crystal  symmetry  case  method  result  observed
Ca2NiGaGe2  Pnnm  -  DFT (PBE)  lattice constant a 10.89 Å; lattice constant b 11.39 Å; lattice constant c 4.054 Å  -
Ni2PAs  #12  ε_biax = +0.8% in the (100) plane  DFT (PBEsol)  lattice constant a 11.43 Å; lattice constant b 3.518 Å; lattice constant c 6.106 Å; density 7.075 g/cm³; mean distance to the nearest neighbour 2.295 Å; shortest distance from Ni to its first shell of neighbours 2.245 Å  -
NbZr2HfO8  #25  [001] axis strained uniaxially by -1.6%  DFT (PBE)  lattice constant a 3.607 Å; lattice constant b 3.607 Å; lattice constant c 10.27 Å; density 7.231 g/cm³; mean distance to the nearest neighbour 2.072 Å; shortest distance from Hf to its first shell of neighbours 2.074 Å  -
pyrargyrite (silver thioantimonite)  -  ε_biax = -1.2% in the (0001) plane  DFT (LDA)  lattice constant a 10.31 Å; lattice constant c 9.280 Å; density 6.310 g/cm³; mean distance to the nearest neighbour 2.401 Å; shortest distance from Ag to its first shell of neighbours 2.383 Å; longest distance from Ag to its first shell of neighbours 2.634 Å  unstrained Ag3SbS3 (pyrargyrite, R3c): a = 11.06, c = 8.73 Å, density 5.85 g/cm³ (298 K)
Gd2Ti6Fe8Ge3  R-3m  -  PBE+U  lattice constant a 9.201 Å; lattice constant c 11.86 Å  -
Hf2PbSrO6  #121  -  DFT (PBEsol)  lattice constant a 5.724 Å; lattice constant c 8.268 Å; density 9.168 g/cm³; mean distance to the nearest neighbour 2.177 Å  -
Sn2CuAu  #51  [010] axis strained uniaxially by -1.5%  DFT (PBE)  lattice constant a 5.451 Å; lattice constant b 4.160 Å; lattice constant c 7.620 Å; density 9.572 g/cm³; mean distance to the nearest neighbour 2.720 Å; shortest distance from Au to its first shell of neighbours 2.725 Å  -
ZnCdTe2  #115  -  DFT (PBE)  lattice constant a 4.509 Å; lattice constant c 6.444 Å; density 5.488 g/cm³; mean distance to the nearest neighbour 2.736 Å; shortest distance from Cd to its first shell of neighbours 2.847 Å; longest distance from Cd to its first shell of neighbours 2.847 Å  -
Al2InBP4  #156  [0001] axis strained uniaxially by -0.75%  DFT (r2SCAN)  lattice constant a 3.780 Å; lattice constant c 12.59 Å; density 3.236 g/cm³; mean distance to the nearest neighbour 2.249 Å; shortest distance from Al to its first shell of neighbours 2.325 Å; longest distance from Al to its first shell of neighbours 2.368 Å  -
In4Se3S  #221  [111] axis strained uniaxially by +3%  DFT (PBEsol)  lattice constant a 5.775 Å; density 6.287 g/cm³; mean distance to the nearest neighbour 2.887 Å; shortest distance from S to its first shell of neighbours 2.887 Å; longest distance from S to its first shell of neighbours 2.887 Å; mean transverse strain -1.224 %  -
Fe17Gd2C3  #166  -  PBE+U  lattice constant a 8.650 Å; lattice constant c 12.49 Å  -
Cr4Cs2O9  #84  -  PBE+U  lattice constant a 5.877 Å; lattice constant c 15.22 Å  -
HfTaNbN3  Imm2  +1.2% uniaxial strain along [001]  DFT (PBE)  lattice constant a 3.115 Å; lattice constant b 4.423 Å; lattice constant c 9.755 Å; density 12.21 g/cm³; mean distance to the nearest neighbour 2.197 Å; shortest distance from N to its first shell of neighbours 2.173 Å  -
Cu7AgO4  #166  -  DFT (PBE)  lattice constant a 6.142 Å; lattice constant c 15.49 Å; density 6.071 g/cm³; mean distance to the nearest neighbour 1.890 Å; shortest distance from O to its first shell of neighbours 1.835 Å; longest distance from O to its first shell of neighbours 1.905 Å  -
Hf2SrBaO6  #123  ε_biax = +1% in the (001) plane  DFT (PBE)  lattice constant a 4.227 Å; lattice constant c 8.332 Å; density 7.563 g/cm³; mean distance to the nearest neighbour 2.266 Å; shortest distance from O to its first shell of neighbours 2.058 Å; longest distance from O to its first shell of neighbours 2.113 Å  -
alpha-cristobalite silica  -  [110] axis strained uniaxially by +2%  DFT (PBEsol)  lattice constant a 5.099 Å; lattice constant c 7.067 Å; density 2.172 g/cm³; mean distance to the nearest neighbour 1.620 Å; shortest distance from Si to its first shell of neighbours 1.620 Å; longest distance from Si to its first shell of neighbours 1.620 Å  unstrained SiO2 (low cristobalite, P41212): density 2.3 g/cm³ (296 K); unstrained SiO2 (low cristobalite, P43212): a = 4.97, c = 6.93 Å
In2B5AlN8  #156  ε_biax = +2% in the (0001) plane  DFT (PBE)  lattice constant a 2.919 Å; lattice constant c 19.51 Å; density 4.876 g/cm³; mean distance to the nearest neighbour 1.650 Å; shortest distance from N to its first shell of neighbours 1.480 Å; longest distance from N to its first shell of neighbours 1.823 Å  -
Nb3TaAs2P2  #25  [001] axis strained uniaxially by +2.4%  DFT (r2SCAN)  lattice constant a 3.361 Å; lattice constant b 3.383 Å; lattice constant c 11.88 Å; density 8.252 g/cm³; mean distance to the nearest neighbour 2.566 Å; shortest distance from Ta to its first shell of neighbours 2.539 Å  -
Ga  Cmce  +0.8% uniaxial strain along [010]  DFT (PBEsol)  lattice constant a 4.489 Å; lattice constant b 7.707 Å; lattice constant c 4.506 Å; density 5.942 g/cm³; mean distance to the nearest neighbour 2.504 Å; shortest distance from Ga to its first shell of neighbours 2.504 Å  Ga (Cmce): a = 4.521, b = 7.662, c = 4.527 Å (293 K, on the paper's own axes); unstrained Ga (Cmce): density 5.93 g/cm³ (293 K)
Ba2ScTaO6  Pmm2  -  DFT (PBEsol)  lattice constant a 4.084 Å; lattice constant b 8.274 Å; lattice constant c 4.091 Å; density 7.167 g/cm³; mean distance to the nearest neighbour 2.155 Å; shortest distance from O to its first shell of neighbours 1.949 Å  -
AlB2N2P  #8  -  rVV10  lattice constant a 5.216 Å; lattice constant b 7.249 Å; lattice constant c 4.951 Å; density 2.168 g/cm³; mean distance to the nearest neighbour 1.602 Å; β of the conventional cell 118.3 °  -
Sn3CdO4  #8  -  rev-vdW-DF2  lattice constant a 5.148 Å; lattice constant b 4.570 Å; lattice constant c 11.40 Å; density 6.692 g/cm³; mean distance to the nearest neighbour 2.160 Å; β of the conventional cell 99.88 °  -
Pb3F5I  #36  under 4.5 GPa pressure  DFT (PBEsol)  lattice constant a 4.166 Å; lattice constant b 7.226 Å; lattice constant c 21.59 Å; density 8.621 g/cm³; mean distance to the nearest neighbour 2.498 Å  -
Zn5S2SeTe2  Imm2  -  DFT (PBE)  lattice constant a 4.115 Å; lattice constant b 4.116 Å; lattice constant c 28.77 Å; density 4.942 g/cm³; mean distance to the nearest neighbour 2.492 Å  -